## manganese bismuth (MnBi) (P6₃/mmc, No. 194)
GGA-PBEsol results
density of states within about 0.2 eV of the Fermi energy: 0.493 states/eV per atom
average v_F: 5.664 10⁵ m/s
spin polarization near the Fermi level: 6.13 %
maximum atom-resolved spin moment: 3.287 Bohr magnetons
measured: ordered moment = 3.5 μB (single crystal, for Mn, 300 K, single-crystal neutron diffraction)

## Nb₃TaP₄ (C2, No. 5), under uniaxial strain of -1.5% in the [100] direction
PET-OMat-S+D3(BJ) (machine-learned potential) results
V/N: 15.5 Å3/atom

## Al₃AsSb₂ (Imm2, No. 44), +1.6% (001) biaxial strain
DFT-LDA results
minimum optical phonon frequency ω_min at the Γ point (imaginary modes negative): 65.54 cm^-1

## Si₂CGe (R3m, No. 160), under uniaxial strain of +3% in the [0001] direction
r²SCAN+rVV10 results
remark: doubtful
average v_F: 7.926 10⁵ m/s

## tin dioxide (SnO₂) (Fd3̄m, No. 227), lattice fixed to that of TiO₂
GW (G₀W₀@PBE) results
computed minimum direct band gap: 6.260 eV
measured: unstrained SnO2 (rutile, P42/mnm): band gap = 3.5 eV

## Ag3Cu2Cl5 (C2/m)
SevenNet-l3i5 (machine-learned potential) results
enthalpy of formation: -0.43 eV/atom

## face-centered cubic niobium
optB88-vdW results
density of states within about 0.2 eV of the Fermi energy: 1.549 states/eV per atom
average v_F: 4.999 10⁵ m/s
energy relative to bcc: 327.2 meV atom⁻¹

## Al2TeSe, sheet
DFT-LDA results
valence band maximum below the vacuum level: 5.71 eV

## Mo4BCP2 (P-3m1)
GGA-PBE results
computed VBM–CBM gap: 0.00 eV

## Tl2BC2 (I4/mmm)
GGA-PBEsol results
minimum optical phonon frequency ω_min at the Γ point (imaginary modes negative): 55.82 cm^-1

## AgCo (P3m1, No. 156), -1.5% (0001) biaxial strain
DFT-LDA results
net magnetic moment μ: 0.81 μB per atom

## MnTa2Fe (P4/mmm)
SevenNet-l3i5 (machine-learned potential) results
enthalpy of formation: -0.24 eV/atom

## ZnBe₃O₄ (Amm2, No. 38), under uniaxial strain of +0.75% in the [010] direction
MACE-MPA-0 (machine-learned potential) results
V/N: 8.7 Å3/atom

## Ga₃InSeS₃ (P3m1, No. 156), +0.8% (0001) biaxial strain
PBE+D3(BJ) results
V/N: 23.6 Å3/atom

## AlGa₂In₂P₅ (R3m, No. 160)
PET-OMat-S (machine-learned potential) results
enthalpy of formation: -0.36 eV/atom

## MoW₃S₈ (Pmm2, No. 25), +1.6% (010) biaxial strain
PBE+D3(BJ) results
harmonic mean of the directional hole effective masses: 0.607 mₑ
elastic strain energy: 8.031 meV atom⁻¹
mean in-plane stress (negative in compression): 4.486 GPa

## Lu₂Y₂La₂O₉ (P3m1, No. 156), under uniaxial strain of +1.2% in the [0001] direction
GGA-PBE results
V/N: 14.6 Å3/atom

## SnNi₅Lu (Pnma, No. 62)
GGA-PBE results
maximum atom-resolved spin moment: 0.000 Bohr magnetons

## TiGeO₄ (Cmmm, No. 65), lattice fixed to that of SnGeO₄
GGA-PBE results
computed minimum direct band gap: 0.812 eV

## ZrSnS₂Te₂, isolated sheet
GGA-PBEsol results
density of states within about 0.2 eV of the Fermi energy: 0.285 states/eV per atom

## D022 TaNi3 (I4/mmm), at 6 GPa
GGA-PBE results
V/N: 12.1 Å3/atom
measured: TaNi3 (I4/mmm) at ambient pressure: volume = 12.26 Å³/atom (diffraction)

## NiCoGeSi (P2₁, No. 4), -1% (100) biaxial strain
GGA-PBEsol results
V/N: 11.4 Å3/atom

## Ge₃Sn₃N₈ (R3̄m, No. 166), +1% (112̄0) biaxial strain
SevenNet-l3i5 (machine-learned potential) results
V/N: 12.2 Å3/atom

## SnSiGe₂O₈ (P2/m, No. 10), +3.38% shear, axes [001] and [010]
PET-MAD-S 1.6 (machine-learned potential) results
elastic strain energy: 5.039 meV atom⁻¹
σ_shear: 4.978 GPa